Simulation summary

r2SCAN meta-GGA gives the magnesium tin oxide Mg2SnO3 (P2/m) an average Sn-site bond length (6 nearest neighbors) of 2.451 Å.

mTASK gives the barium ytterbium iron oxide BaYbFe4O7 (I-4) (remark: 4f moments left out) a net spin moment of 1.4 μB per atom.

BLYP+D3 predicts that SnCd3STe3 (P3m1) (+1.6% biaxial strain in the (11-20) plane) has a calculated energy gap of 0.0 eV.

r2SCAN meta-GGA gives Cu12Ga3Ge (Fmm2) (+1% biaxial strain in the (100) plane) a density of states N(E) averaged over approximately E_F ± 0.4 eV of 0.291 states/eV per atom, a strain energy of 1.946 meV/atom and an average in-plane stress (σ_xx + σ_yy)/2 (tensile > 0) of 2.592 GPa.

r2SCAN meta-GGA gives Si7C (Pm) (2.5 GPa) a density of states N(E) averaged over approximately E_F ± 0.2 eV of 0.055 states/eV per atom.

HSE06+D3 gives C10H5Cl2NO2 (P-1) (remark: doubtful) an electron effective mass of 6.11 m₀.

HSE06 hybrid DFT gives D0a NbNi3 (strained +1.5% in shear between [010] and [100]) a density of states N(E) averaged over approximately E_F ± 0.2 eV of 0.401 states/eV per atom, a strain energy of 0.316 meV/atom and a tangential stress of 0.585 GPa.

SevenNet-0 (machine-learned potential) gives AgAu2InBi2 (P-4m2) a formation energy per atom of -0.1 eV atom⁻¹.

Experiment gives Mn2P (P-62m) a volume of 12.26 Å³/atom (diffraction). SCAN+rVV10 predicts that the manganese phosphide Mn2P (I4/mcm) has a volume of 10 Å3/atom.

GW (G0W0@r2SCAN) predicts that Sr2In2Se5 (Ima2) has a calculated minimum vertical band gap of 0.975 eV.

DFT-LDA gives NbSn2S6 (R-3) a density of states N(E) averaged over approximately E_F ± 0.2 eV of 0.269 states/eV per atom.

PBEsol+D3 predicts that C10H12N2O8S2 (P-1) (2 GPa) has a calculated energy gap of 3.4 eV.

DFT (PBEsol) gives the yttrium scandium indium nitride Y3Sc2In2N7 (I4/mmm) (remark: doubtful: the gap is so narrow that the bands may be inverted) a reciprocal of the direction-averaged inverse hole effective mass of 0.373 m₀.

r2SCAN meta-GGA gives the hafnium platinum nickel silicide Hf3Pt2NiSi3 (P3m1) an electron effective mass of 1.04 m₀.

MACE-MPA-0 (machine-learned potential) gives Ag2HgSiS3Se (Cm) (remark: without LO-TO splitting) a highest phonon wavenumber at q = 0 (without LO–TO splitting) of 451 cm-1.

DFT (PBEsol) gives the indium gallium aluminum arsenide InGa4Al2As7 (R3m) (remark: doubtful: the gap is so narrow that the bands may be inverted) a reciprocal of the direction-averaged inverse hole effective mass of 0.114 m₀.

HSE06 hybrid DFT gives KAlSeS (P1) a D_calc of 2.508 g/cc, an average distance from each atom to its closest neighbor of 2.538 Å, a lattice parameter a of 7.632 Å, a unit cell dimension b of 7.707 Å and a length of lattice vector c of 8.175 Å.

DFT-LDA predicts that the manganese rhodium cobalt germanide MnRhCoGe (F-43m) (uniaxial strain ∥ [111]: +2%, transverse dimensions constant) has an orbital magnetic moment of the most magnetic element of 0.019 μB, a strain energy of 5.369 meV/atom and a uniaxial stress (+ tensile, − compressive) of 6.901 GPa.

HSE06 hybrid DFT gives Rb2MnFeC6N6 (Fm-3m) (at the lattice parameters of Cs2MnFeC6N6) (remark: doubtful: a control may not isolate what it is meant to, or may not be quite as described) a maximum local spin moment of 0.993 μB.

EV93 gives the scandium yttrium gallium nitride Sc3Y2Ga2N7 (R3m) (+2.4% isotropic strain within the (0001) plane) a calculated minimum vertical band gap of 1.456 eV.

PET-MAD-S 1.6 (machine-learned potential) gives the palladium aluminum germanide Pd2AlGe (P2_1/c) (remark: without LO-TO splitting) a highest phonon wavenumber at q = 0 (without LO–TO splitting) of 331 cm-1.

DFT (PBEsol) gives the tin platinum sulfide SnPtS4 (P-4m2) a reciprocal of the direction-averaged inverse hole effective mass of 0.927 m₀.

HSE06 hybrid DFT predicts that Y5O7 (C2/m) (remark: doubtful: it includes the strain energy of another functional's geometry) has a formation energy per atom of -3.5 eV atom⁻¹.

When Ba2CdAs2 (Cmc21) is measured, the volume is 32.18 Å³/atom (150 K, diffraction). r2SCAN meta-GGA gives the barium cadmium arsenide Ba2CdAs2 (Ibam) a volume of 33 Å3/atom.